{"compound": "ordered Cd0.25Zn0.75O", "space_group": "P-4m2", "system": "+1% uniaxial strain along [001], other dimensions held", "method": "hybrid DFT (HSE06)", "computed band gap [eV]": 1.80, "experimental value": "Cd0.25Zn0.75O (alloy, P63mc): band gap = 2.46 eV (film, near-band-edge luminescence)"}
{"compound": "Cs1 K2 O8 P2 Sc1", "space_group": "P-3m1", "method": "hybrid DFT (HSE06)", "computed band gap [eV]": 6.19}
{"compound": "O3 Sr1 Ti1", "space_group": "R-3", "method": "hybrid DFT (HSE06)", "computed band gap [eV]": 5.43, "experimental value": "O3 Sr1 Ti1 (perovskite): band gap = 3.2 eV (n-type anode, band-gap light photon energy)"}
{"compound": "Mo1 N3 Nb1 Zr1", "space_group": "P6322", "method": "hybrid DFT (HSE06)", "computed band gap [eV]": 0.00}
{"compound": "chalcopyrite CuInS2", "space_group": "I-42d", "method": "hybrid DFT (HSE06)", "computed band gap [eV]": 1.24, "experimental value": "band gap = 1.53 eV (chalcopyrite)"}
{"compound": "Cd3 S4 Sr1", "space_group": "P4/mmm", "system": "on the lattice of SrCa3S4", "method": "LC-ωPBE", "computed band gap [eV]": 5.89}
{"compound": "CaSc2TiO6", "space_group": "R3", "method": "HSE12", "computed band gap [eV]": 5.74}
{"compound": "rhombohedral Al4C3", "space_group": "R-3m", "system": "+2% uniaxial strain along [11-20]", "method": "RS-DDH", "computed band gap [eV]": 1.90, "experimental value": "unstrained Al4C3 (R-3m): band gap = 3.0 eV (approximate value)"}
{"compound": "ordered Ta0.5Nb0.5TiC", "space_group": "P3m1", "method": "hybrid DFT (HSE06)", "computed band gap [eV]": 0.00}
{"compound": "Mg1 N1 Zr3", "space_group": "Pmmm", "system": "-2.4% uniaxial strain along [100]", "method": "hybrid DFT (HSE06)", "computed band gap [eV]": 0.00}
{"compound": "In1 Li1 S2", "space_group": "P-4m2", "method": "HSEsol", "computed band gap [eV]": 2.94, "experimental value": "In1 Li1 S2 (Pna21): band gap = 3.56 eV (295 K, optical transmittance)"}
{"compound": "Al1 O4 Sc1 Zn1", "space_group": "Imma", "method": "DD-PBE0", "computed band gap [eV]": 6.09}